Computed values

| compound | symmetry | case | method | remark | result | experiment |
|---|---|---|---|---|---|---|
| AgPt2S4 | P2/m, No. 10 | - | MACE-MPA-0 (machine-learned potential) | - | lowest optical phonon at the zone centre (negative if imaginary) 53.78 cm⁻¹ | - |
| B3InN2P2 | - | atomically thin sheet | N12-SX | doubtful | ionization energy 5.30 eV | - |
| Ag6AsPS6 | R3, No. 146 | - | PET-OMAD-S (machine-learned potential) | - | formation energy -0.09 eV per atom | - |
| MgO3V | Cmcm, No. 63 | (100) plane strained biaxially by +1.6% | r²SCAN | - | electron effective mass 2.31 electron masses | - |
| C16H28CuN2O2 | C2/c | -2.25% biaxial strain in the (100) plane | LDA+U | - | magnetic moment 0.02 μB per atom | - |
| CrSi | P21/c | -3% uniaxial strain along [100] | r²SCAN | - | lattice constant a 4.336 Å; lattice constant b 4.472 Å; lattice constant c 5.336 Å; density 5.752 g/cm³; mean distance to the nearest neighbour 2.347 Å; shortest distance from Si to its first shell of neighbours 2.347 Å | unstrained CrSi (B20, P213): density 5.38 g/cm³ |
| Al2CoSr | Cmcm, No. 63 | - | SCAN+rVV10 | - | density of states within about 0.2 eV of the Fermi level 0.608 states/eV per atom | - |
| BaAl2Zr2O8 | P-3 | - | PBEsol | - | electron effective mass 0.54 electron masses | - |
| Pb3ZnSnS5 | R3m | - | HSE06 | - | volume 24.7 Å³ per atom | - |
| NiWO4 | P2/c | +2% biaxial strain in the (010) plane | PBEsol | - | largest spin moment on one atom 1.515 μB; median energy of the optical transitions 3.659 eV; energy relative to the unstrained cell 6.816 meV/atom; mean in-plane stress, positive in tension 5.415 GPa | NiWO4 (P2/c): ordered moment 2.25 μB (for Ni, by neutron diffraction, on a single crystal) |
| Au3Mg4 | I4/mmm, No. 139 | (110) plane strained biaxially by +2.4% | r²SCAN | - | volume 19.1 Å³ per atom | - |
| AgAu3Pd4V4 | C2, No. 5 | (001) plane strained biaxially by +1% | PBEsol | doubtful | longest distance from V to its first shell of neighbours 2.837 Å; strain normal to the (001) plane -0.969 % | - |
| S6SnTaTi | P3m1, No. 156 | [11-20] axis strained uniaxially by -1% | HSE06+D3(BJ) | - | calculated band gap 0.00 eV | - |
| Ga4Ru2TaTi | P4mm, No. 99 | - | PET-OMat-S (machine-learned potential) | - | shear modulus (Hill average) 37.35 GPa; Young's modulus (Hill average) 101.0 GPa; elastic constant C11 168.0 GPa; elastic constant C12 88.08 GPa; elastic constant C13 90.00 GPa; elastic constant C33 152.6 GPa | - |
| 2H-CuO2Sc | P6_3/mmc, No. 194 | - | r²SCAN | - | electron effective mass 1.01 electron masses | - |
| BaN2Zr | R-3m, No. 166 | (10-10) plane strained biaxially by +0.8% | r²SCAN | doubtful: the average over energy may be far from the value at the Fermi level itself, and can even change the other way | density of states within about 0.2 eV of the Fermi level 0.076 states/eV per atom | - |
| ZnCd2Sn3O6 | P4mm | - | rev-vdW-DF2 | - | formation energy -1.13 eV per atom | - |
| AlAs2B7P6 | P3m1, No. 156 | - | r²SCAN | - | lattice constant a 3.269 Å; lattice constant c 22.42 Å; density 3.507 g/cm³; mean distance to the nearest neighbour 2.013 Å | - |
| MoS8Sn2W | P3m1, No. 156 | - | MACE-MPA-0+D3(BJ) (machine-learned potential) | without LO-TO splitting | highest zone-center phonon 427 cm⁻¹ | - |
| La2Lu2In2O | I4/mmm | - | PBEsol | - | bulk modulus 66 GPa | - |
| As2CaIn4 | C2/m, No. 12 | - | r²SCAN | - | formation energy -0.35 eV per atom | - |
| ordered Hf0.75Zr0.25Se2 | R-3m, No. 166 | - | BEEF-vdW | - | median energy of the optical transitions 2.713 eV | - |
| wurtzite HgSe | - | - | r²SCAN | - | density 7.845 g/cm³; mean distance to the nearest neighbour 2.676 Å; lattice constant a 4.372 Å; lattice constant c 7.150 Å; shortest distance from Hg to another atom 2.676 Å | HgSe (zincblende, F-43m): density 8.27 g/cm³ |
| FeLa2O6Rh | R-3, No. 148 | - | SevenNet-l3i5 (machine-learned potential) | - | volume 12.5 Å³ per atom | - |
| AuAsF4 | Pmn21 | - | LDA | - | density of states within about 0.4 eV of the Fermi level 0.115 states/eV per atom | - |
| CaNPt | P4_2/mmc, No. 131 | using the BaPtN cell parameters | SevenNet-l3i5 (machine-learned potential) | - | elastic constant C11 -49.96 GPa; elastic constant C12 307.3 GPa; elastic constant C13 9.80 GPa; elastic constant C33 44.05 GPa; elastic constant C44 7.82 GPa | - |
| cuprite Cu2O | - | shear strain of +2.25% between the [110] and [001] directions | HSE06 | - | calculated smallest direct gap 1.938 eV; hole mass (harmonic mean over directions) 0.526 m_e; energy relative to the unstrained cell 0.245 meV/atom; shear stress 0.290 GPa | unstrained Cu2O (Pn-3m): band gap 2.0 eV (bulk); unstrained Cu2O (cuprite, Pn-3m): hole mass 0.575 m_e (time-resolved cyclotron resonance) |
| CsKH2Cl4 | I422 | - | OFR2 | - | hole mass (harmonic mean over directions) 1.344 m_e | - |
| HSbTe2 | C2/m, No. 12 | - | SCAN+rVV10 | - | formation energy 0.07 eV per atom | - |
| Mg2CdZnS4 | P3m1 | P3m1 order with 10% unlike pairs | HSE06 | - | formation energy -1.18 eV per atom | - |
| Mn4Co3Ni | P4/mmm | - | PBEsol | - | lowest optical phonon at the zone centre (negative if imaginary) 111.9 cm⁻¹ | - |
| C18H10F2N2O4 | P2_1/c, No. 14 | - | r²SCAN+D3(BJ) | without LO-TO splitting | highest zone-center phonon 3237 cm⁻¹ | - |